Simulation summary

Q: What does EAM (force field) give for hcp elemental silver (space group P63/mmc) (applied [0001]–[11-20] shear of +2.25%) (remark: without LO-TO splitting)?
A: The highest Γ-point phonon frequency is 172 cm^-1.

Q: What does r2SCAN give for wurtzite boron monophosphide (remark: without LO-TO splitting)?
A: The highest Γ-point phonon frequency is 817 cm^-1.
When BP (zinc blende, F-43m) is measured, the highest zone-centre phonon is 794 cm⁻¹ (300 K, Raman scattering).